r2SCAN gives the (111) surface of FeCo2B (Pnma) a surface energy of 2.69 J/m2.
AMSET (on r2SCAN's bands) gives BeCdSn2P4 (I-4, No. 82) (light: 520, lifetime: 1, gap: G0W0, bands: semilocal) a μ_n in the cell of 618.4 cm²/(V s) and a hole mobility (μ_h) of the cell's absorber of 296.2 cm²/(V s).
r2SCAN+rVV10 predicts that Ag2MgSiSe4 (I-4, No. 82) (remark: without LO-TO splitting) has a top zone-centre optical mode of 402 cm-1.
derived from the RPA on formation and cohesion (on r2SCAN's orbitals) predicts that double perovskite barium magnesium tungstate has a formation energy per oxygen atom in the random phase approximation of -5.00 eV.
r2SCAN gives ZnZrF6 (Fm-3m) a shear elastic modulus of 33 GPa and a Young's modulus of 89 GPa.
r2SCAN+U gives the (010) surface of GdBi3Fe4O12 (Pm) an E_vac − E_VBM of 5.17 eV.
r2SCAN predicts that the (110) surface of TiAu4 (I4/m) has an electron work function of 4.98 eV.
When LiZnP (F-43m) is measured, the volume is 16.08 Å³/atom (diffraction). the RPA on the volume (on r2SCAN's orbitals) predicts that Nowotny–Juza lithium zinc phosphide has a V_RPA of 15.62 Å^3/atom.
r2SCAN+rVV10 predicts that InGaTeS2 (Cmc21, No. 36) has a formation energy per atom of -0.65 eV atom⁻¹.
r2SCAN gives the (101) surface of Nb4CoSi (P4/mcc) (no spin) a surface energy of 2.59 J/m2.
r2SCAN gives Fe6CoAl (P4/mmm, No. 123) a magnetization μ_0M (r2SCAN) of 2.14 T, a magnetocrystalline anisotropy field from self-consistent r2SCAN calculations of 0.2 T, a self-consistent r2SCAN energy-product limit of 254 kJ/m³ and a magnetic hardness parameter κ (self-consistent r2SCAN) of 0.19.
r2SCAN+rVV10 gives Ge4Te3S (P2/c, No. 13) a formation energy per atom of -0.05 eV atom⁻¹.
r2SCAN predicts that TiFePt2 (P4/mmm) has a formation energy per atom of -0.76 eV atom⁻¹.
r2SCAN gives Zr5CdPb3 (P63/mcm, No. 193) an average volume per atom of 22.7 Å^3/atom.
As measured, CaMg(CO3)2 (R-3) has a volume of 10.69 Å³/atom (diffraction). r2SCAN+rVV10 predicts that dolomite calcium magnesium carbonate has an average volume per atom of 10.5 Å^3/atom.
r2SCAN predicts that CaGeN (P4/nmm) has a net magnetic moment μ of 0.00 μ_B/atom.
r2SCAN+rVV10 gives ZrTa2Se6 (C2/m, No. 12) a net magnetic moment μ of 0.00 μ_B/atom.
r2SCAN predicts that Fe4CoAl (P4/mmm, No. 123) has a calculated VBM–CBM gap of 0.00 eV.
r2SCAN gives SrLu2Te4 (Pnma, No. 62) a formation energy per atom of -1.70 eV atom⁻¹.
r2SCAN predicts that Sc4CoNi2 (R-3m, No. 166) has a bulk modulus B of 89 GPa.
In the lab, Ba2CoO4 (P21/c) shows an ordered moment of 2.69 μB (for Co, at 5 K, by neutron diffraction, on a single crystal). r2SCAN+U gives Ba2CoO4 (Pnma, No. 62) a maximum local magnetic moment of 2.94 μ_B, a magnetic polarization J of 0.00 T and an energy by which FM order is favored over the best competing order of -15 meV per magnetic atom.
r2SCAN gives Sc4H7 (P-43m) a H2 removal energy averaged over the entire H2 content of 2.25 eV per molecule and a total releasable H2 content by weight of 3.78 %.
r2SCAN gives SrMg(CO3)2 (R-3, No. 148) a density of 3.36 g/cm^3, an energy above the convex hull of competing phases of 10 meV atom⁻¹ and a crystal binding energy relative to isolated atoms of 5.91 eV atom⁻¹.
r2SCAN+rVV10 gives AuInTe2 (I-42m, No. 121) an average volume per atom of 33.4 Å^3/atom.
As measured, MgMoN2 (P63/mmc) has a volume of 9.68 Å³/atom (298 K, diffraction). r2SCAN predicts that MgMoN2 (R-3m, No. 166) has an average volume per atom of 9.8 Å^3/atom.
r2SCAN predicts that ErPdGa2 (Cmcm, No. 63) (remark: 4f levels left out) has a calculated VBM–CBM gap of 0.00 eV.
r2SCAN predicts that PrAg5Al7 (Imm2, No. 44) has a bulk modulus B of 100 GPa.
r2SCAN predicts that Fe3Al2Si (P-3m1) (remark: the magnetic order is undecided) has a net magnetic moment μ of 0.00 μ_B/atom.
r2SCAN predicts that Sr2AlO3F (P4/nmm) has a net magnetic moment μ of 0.00 μ_B/atom.
r2SCAN predicts that LaZrTa3O11 (C2) has a shear elastic modulus of 65 GPa and a Young's modulus of 172 GPa.
r2SCAN predicts that Gd3MnO7 (Cmcm, No. 63) has a density of 7.75 g/cm^3, an energy above the convex hull of competing phases of 66 meV atom⁻¹, a crystal binding energy relative to isolated atoms of 6.28 eV atom⁻¹ and an electronic DOS g(E_F) of 0.49 per eV per atom.
r2SCAN predicts that the YWC2 (101) surface (Pnma, No. 62) has a surface energy of 1.90 J/m2.